At the LAK level, MoSnHfSe6 [P3m1] shows a density of states within about 0.2 eV of the Fermi energy of 0.208 states/eV per atom. At the WC level, NbW [Cmme] shows a density of states within about 0.2 eV of the Fermi energy of 0.617 states/eV per atom. According to DFT (LDA), TiW2NbC4 [Pmm2] (at 15 GPa) has a density of states within about 0.2 eV of the Fermi energy of 0.633 states/eV per atom. According to DFT-PBE, AuLi [P63/mmc] has a density of states within about 0.2 eV of the Fermi energy of 0.251 states/eV per atom, an average electron speed at the Fermi level of 7.854 10⁵ m/s, an isotropically averaged Drude plasma energy of 5.654 eV, an intraband plasma frequency ωp (E ∥ ab) of 3.614 eV, an unscreened plasma frequency along c of 8.352 eV and a ⟨ρλ⟩ (orientational average) of 15.77 10⁻¹⁶ Ω m². According to DFT (LDA), RuNbO4 [Cmmm] has a density of states within about 0.2 eV of the Fermi energy of 0.675 states/eV per atom, a spin polarization around the Fermi energy of -35.81 % and a maximum spin magnetic moment on a single atom of 0.608 Bohr magnetons. At the rev-vdW-DF2 level, SbVAs2F2 [P-6m2] (on the lattice of SbNbAs2F2) shows a density of states within about 0.2 eV of the Fermi energy of 0.683 states/eV per atom. According to DFT-PBE, Co4Al3Si [R3] has a density of states within about 0.2 eV of the Fermi energy of 0.768 states/eV per atom, a spin polarization around the Fermi energy of 0.68 % and a maximum spin magnetic moment on a single atom of 0.451 Bohr magnetons. According to DFT-PBE, CuInO2 [P4mm] (at 8 GPa) has a density of states within about 0.2 eV of the Fermi energy of 0.278 states/eV per atom. According to DFT-PBEsol, Ni6SbS2 [I4mm] has a density of states within about 0.2 eV of the Fermi energy of 0.814 states/eV per atom. At the DFT (LDA) level, MoN [P63/mmc] (+3% biaxial strain in the (0001) plane) shows a density of states within about 0.2 eV of the Fermi energy of 0.431 states/eV per atom. At the AM05 level, HfSi4CGe4 [R3m] (at 7.5 GPa) shows a density of states within about 0.2 eV of the Fermi energy of 0.392 states/eV per atom. At the WC level, La2FeAlO6 [P4/mmm] shows a density of states within about 0.2 eV of the Fermi energy of 0.253 states/eV per atom and a spin polarization around the Fermi energy of -56.10 %. According to DFT-r2SCAN, VTiTaC3 [I4mm] has a density of states within about 0.2 eV of the Fermi energy of 0.424 states/eV per atom. At the DFT-PBE level, WGeSi [I4mm] (-3.6% uniaxial strain along [110], other dimensions held) shows a density of states within about 0.2 eV of the Fermi energy of 0.186 states/eV per atom, an average electron speed at the Fermi level of 4.845 10⁵ m/s, an energy difference ΔE with respect to the unstrained lattice of 27.73 meV/atom and a uniaxial stress (tension positive) of -17.62 GPa. According to DFT-PBE, Ti2Co2NiSi4 [P3m1] has a density of states within about 0.2 eV of the Fermi energy of 0.495 states/eV per atom. According to DFT-PBEsol, MnFeNi6 [P4/mmm] has a density of states within about 0.2 eV of the Fermi energy of 0.763 states/eV per atom, a spin polarization around the Fermi energy of -32.89 % and a maximum spin magnetic moment on a single atom of 3.206 Bohr magnetons. According to DFT-PBEsol, ZrTaVSi6 [P2] has a density of states within about 0.2 eV of the Fermi energy of 0.270 states/eV per atom. According to rSCAN, AgAlTe2 [P-3m1] (+3% biaxial strain in the (0001) plane, other dimensions held) (remark: doubtful) has a density of states within about 0.2 eV of the Fermi energy of 0.083 states/eV per atom. At the DFT (LDA) level, ordered GaP0.5Sb0.5 [R3m] shows a density of states within about 0.2 eV of the Fermi energy of 0.047 states/eV per atom. At the DFT-PBEsol level, fcc Sb [Fm-3m] shows a density of states within about 0.2 eV of the Fermi energy of 0.690 states/eV per atom. At the DFT-r2SCAN level, Fe3Ge [Pm-3m] shows a density of states within about 0.2 eV of the Fermi energy of 0.482 states/eV per atom, an average electron speed at the Fermi level of 4.695 10⁵ m/s, a spin polarization around the Fermi energy of 6.68 % and a maximum spin magnetic moment on a single atom of 2.590 Bohr magnetons. Experimentally, Fe3Ge (Pm-3m) has an ordered moment of 2.2 μB (for Fe, magnetization and Mossbauer spectroscopy). According to PW91, Cu2Mn2AsPb [P4mm] has a density of states within about 0.2 eV of the Fermi energy of 0.421 states/eV per atom, a spin polarization around the Fermi energy of -28.74 % and a maximum spin magnetic moment on a single atom of 3.836 Bohr magnetons. According to DFT (LDA), MgCu2-type BaPt2 has a density of states within about 0.2 eV of the Fermi energy of 0.542 states/eV per atom. At the DFT (LDA) level, MnS [Fm-3m] (remark: not the ground state) shows a density of states within about 0.2 eV of the Fermi energy of 0.587 states/eV per atom, an average electron speed at the Fermi level of 6.022 10⁵ m/s, a spin polarization around the Fermi energy of -19.74 % and a maximum spin magnetic moment on a single atom of 4.105 Bohr magnetons. When MnS (Fm-3m) is measured, the ordered moment is 4.54 μB (for Mn, at 4.2 K, by neutron diffraction). According to r2SCAN+rVV10, PbGeSe3 [P3m1] (+3% biaxial strain in the (0001) plane) (remark: doubtful: it relaxed to a cell whose proportions differ from the given one's by over 8%) has a density of states within about 0.2 eV of the Fermi energy of 0.333 states/eV per atom, an energy difference ΔE with respect to the unstrained lattice of 9.017 meV/atom and an average in-plane stress (tensile positive) of 1.779 GPa. According to DFT-PBEsol, NiAl [R-3m] (-0.8% uniaxial strain along [1-100]) has a density of states within about 0.2 eV of the Fermi energy of 0.394 states/eV per atom, an average electron speed at the Fermi level of 6.399 10⁵ m/s, an energy difference ΔE with respect to the unstrained lattice of 0.340 meV/atom and a uniaxial stress (tension positive) of -1.109 GPa. At the DFT-r2SCAN level, Ag3Au2InSn2 [Pm] (-1.6% uniaxial strain along [001]) shows a density of states within about 0.2 eV of the Fermi energy of 0.300 states/eV per atom, an energy difference ΔE with respect to the unstrained lattice of 0.211 meV/atom and a uniaxial stress (tension positive) of -0.266 GPa. At the rev-vdW-DF2 level, HfPtSe4 [P-3m1] (-1.5% biaxial strain in the (0001) plane) shows a density of states within about 0.2 eV of the Fermi energy of 0.106 states/eV per atom, an energy difference ΔE with respect to the unstrained lattice of 5.195 meV/atom and an average in-plane stress (tensile positive) of -2.381 GPa. At the vdW-DF-C09 level, GaB3N2As2 [R3m] (on the lattice of GaB3N2P2) shows a density of states within about 0.2 eV of the Fermi energy of 0.034 states/eV per atom. At the revPBE level, Ni3Ta [I4/mmm] (on the lattice of Ni3Fe) shows a density of states within about 0.2 eV of the Fermi energy of 0.342 states/eV per atom, an average electron speed at the Fermi level of 4.739 10⁵ m/s and a maximum spin magnetic moment on a single atom of 0.000 Bohr magnetons. According to DFT-PBE, ordered Sn0.5Ge0.5Pb2 [P3m1] (at 0.5 GPa) has a density of states within about 0.2 eV of the Fermi energy of 0.213 states/eV per atom. According to DFT-PBE, Hf4TaC5 [R-3m] has a density of states within about 0.2 eV of the Fermi energy of 0.207 states/eV per atom.